Calculated properties

Task: estimate the PBEsol result for FeSr2O3Cl (P4/nmm) (+3% uniaxial strain parallel to [110]).
Answer: net magnetization 0.6 μB/atom

Q: What does revPBE give for CoFe3 (Cmmm)?
A: The net magnetization is 2.2 μB/atom.
In the lab, Fe0.75Co0.25 (alloy, Im-3m) shows a saturation moment per atom of 2.45 μB (magnetization).